Calculated properties

Calculations on MoAl (Cm, No. 8) with BEEF-vdW yield a mean density of states in a window of roughly ±0.2 eV centred on E_F of 0.710 states/eV per atom.
With PET-MAD-S 1.6 (machine-learned potential), we obtain for Al2SnSe (I-42d, No. 122) (biaxial ε_∥ = +1%, (110) plane) an E_strain of 1.729 meV per atom and a mean in-plane stress σ_∥ (positive = tensile) of 1.032 GPa.
Calculations on Au3NbTe4 (P-43m) with DFT (PBEsol) (remark: doubtful) yield a one-third of the trace of the high-frequency dielectric tensor of 11.29 and a n_∞ (orientational average) of 3.360.
With DFT (PBEsol), we obtain for Cd2Al (Cmmm) (on the lattice of Zn2Al) a lowest zone-centre optic mode frequency (negative when imaginary) of 107.8 cm⁻¹.
Calculations on ordered Cd0.75Hg0.25SbAs0.75P0.25 (R3m, No. 160) with DFT (PBEsol) yield a volume of 24.0 Å3/atom.
Calculations on Ba2BiTaO6 (R-3, No. 148) with HSE06+BSE yield a refractive index at 589 nm including excitonic effects of 2.453.
Calculations on TiRhCuGa (F-43m) with PET-OMat-S (machine-learned potential) yield a lowest zone-centre optic mode frequency (negative when imaginary) of 103.6 cm⁻¹.
With DFT-LDA, we obtain for TiNb5Fe4Pd2 (I4/mmm) (remark: doubtful: it includes the strain energy of another functional's geometry) a ΔH_mix relative to Ti3Fe2Pd (P4/mmm) and Nb3Fe2Pd (P4/mmm) of -68.60 meV per atom.
Calculations on Cs3KRb2Au3Br3 (Cm, No. 8) with DFT (PBEsol) yield a θ_D from elastic constants of 102.7 K.
Calculations on BaSrAl2Ga2O8 (P-3) (-0.5% biaxial strain in the (0001) plane) with WC yield an E_strain of 0.477 meV per atom and a mean in-plane stress σ_∥ (positive = tensile) of -1.105 GPa.
With r2SCAN meta-GGA, we obtain for C15 TiCr2 (biaxial ε_∥ = -1.5%, (001) plane) a lowest zone-centre optic mode frequency (negative when imaginary) of 234.6 cm⁻¹.
With r2SCAN meta-GGA, we obtain for In2Al4N3As3 (P3m1, No. 156) a density of 4.706 g/cm^3, a ⟨d_NN⟩ of 2.137 angstrom, a lattice parameter a of 3.668 angstrom, a unit cell dimension c of 18.31 angstrom and a mean radius of the first coordination shell around the indium site of 2.198 angstrom.
With PET-MAD-S 1.6+D3(BJ) (machine-learned potential), we obtain for K3GeSe3 (C2/m, No. 12) (biaxial ε_∥ = -1.2%, (010) plane) a volume of 30.2 Å3/atom.
Calculations on Hf3Si (Pm-3m, No. 221) (keeping the Ti3Si lattice) with r2SCAN meta-GGA yield a ⟨d_NN⟩ of 2.800 angstrom and a mean distance d_avg of the 12 nearest atoms from the Hf site of 2.800 angstrom.
Calculations on InGa2AlSbP3 (Pm) with r2SCAN meta-GGA yield a conduction-band effective mass of 0.16 m_e.
Calculations on α-O (C2/m, No. 12) with PBEsol+D3(BJ) yield a magnetization M of 1.00 μB/atom.
Calculations on La2Al3Sn (Pmm2, No. 25) with HSE06 hybrid DFT yield a mean density of states in a window of roughly ±0.2 eV centred on E_F of 0.332 states/eV per atom.
Calculations on Ta3Ru (Pm-3n, No. 223) with r2SCAN meta-GGA yield a K_0 of 244 GPa.
Calculations on HfTa2V3C6 (P4/mmm, No. 123) with r2SCAN meta-GGA yield a volume of 10.4 Å3/atom.
With r2SCAN+rVV10, we obtain for LaRuGe3 (I4mm, No. 107) a volume of 19.8 Å3/atom.
Calculations on Zr2MoMg (P4/mmm) with mBEEF yield a mean density of states in a window of roughly ±0.2 eV centred on E_F of 0.897 states/eV per atom and a ⟨v_F⟩ of 3.401 10⁵ m/s.
With PET-OMat-S (machine-learned potential), we obtain for ScSnTe (P4/nmm, No. 129) (remark: without LO-TO splitting) a maximum zone-center phonon frequency (no LO-TO splitting) of 189 cm⁻¹.
With r2SCAN meta-GGA, we obtain for Ba2Ag2In (Immm, No. 71) a mean density of states in a window of roughly ±0.2 eV centred on E_F of 0.649 states/eV per atom, a direction-averaged Drude plasma frequency of 3.387 eV and a direction-averaged ρλ of 20.18 10⁻¹⁶ Ω m².
Calculations on Li3InMn4Sn4 (I4mm, No. 107) with DFT (PBEsol) yield a magnetization M of 0.78 μB/atom.
Experiment gives NbS2 (3-layer polytype, R3m) at ambient pressure a highest zone-centre phonon of 450 cm⁻¹ (Raman spectroscopy). With r2SCAN meta-GGA, we obtain for NbS2 (P42/mnm, No. 136) (under 2.5 GPa) (remark: without LO-TO splitting) a maximum zone-center phonon frequency (no LO-TO splitting) of 449 cm⁻¹.
Calculations on NaRhS2 (R-3m) with DFT (PBEsol) yield a directionally averaged hole effective mass (harmonic mean) of 1.343 m_e, a G_H of 36.20 GPa, a Hill-averaged Young's modulus of 93.09 GPa, a second-order elastic constant C11 of 164.7 GPa and a second-order elastic constant C12 of 56.12 GPa.
With optPBE-vdW, we obtain for Cs2PdH4 (P42/mnm, No. 136) a volume of 24.6 Å3/atom.
Calculations on BaCN2 (R-3m, No. 166) (biaxial ε_∥ = -0.5%, (0001) plane) with evGW0@r2SCAN yield a calculated min. direct gap of 5.837 eV.
Experiment gives CuBiS2 (Pnma) a thermal conductivity of 0.5 W/(m K) (300 K). With DFT (PBEsol), we obtain for CuBiS2 (Pnma) a lowest zone-centre optic mode frequency (negative when imaginary) of 25.32 cm⁻¹, a direction-averaged lattice contribution to the thermal conductivity at 300 K of 2.702 W m-1 K-1 and a Tr(κ_L)/3 at 300 K with zero isotopic mass variance of 2.706 W m-1 K-1.
Calculations on Ta2WRu (Fm-3m) with LDA+SOC yield a formation energy per atom of -0.24 eV/atom.
With HSE06 hybrid DFT, we obtain for Al2NP (P3m1, No. 156) (under 7.5 GPa) a volume of 14.1 Å3/atom.
With DFT-LDA, we obtain for GeSi6C (P3m1) a mean density of states in a window of roughly ±0.2 eV centred on E_F of 0.107 states/eV per atom.